r2SCAN+D3(BJ) run on Cu2Ga2S3Te [P3m1] finished: V/N = 20.7 Å³/atom
HSE12s run on white tin (Sn) finished: V/N = 27.3 Å³/atom [observed: volume 27.06 Å³/atom (298 K, diffraction)]
PET-OMat-S (machine-learned potential) run on CaAuInGa [#12], at 1.5 GPa finished: V/N = 21.9 Å³/atom
LDA run on Zr2CSi [#31] finished: V/N = 14.9 Å³/atom
r2SCAN run on Li4HgSb2 [R-3m] finished: V/N = 25.9 Å³/atom
r2SCAN run on MgAlIn2 [I-4m2], +1.5% biaxial strain in the (001) plane finished: V/N = 22.3 Å³/atom
HSE06 run on CdPtSn2O6 [#65] finished: V/N = 12.5 Å³/atom
PET-OMAD-S (machine-learned potential) run on Mg2HgGe [#225] finished: V/N = 19.8 Å³/atom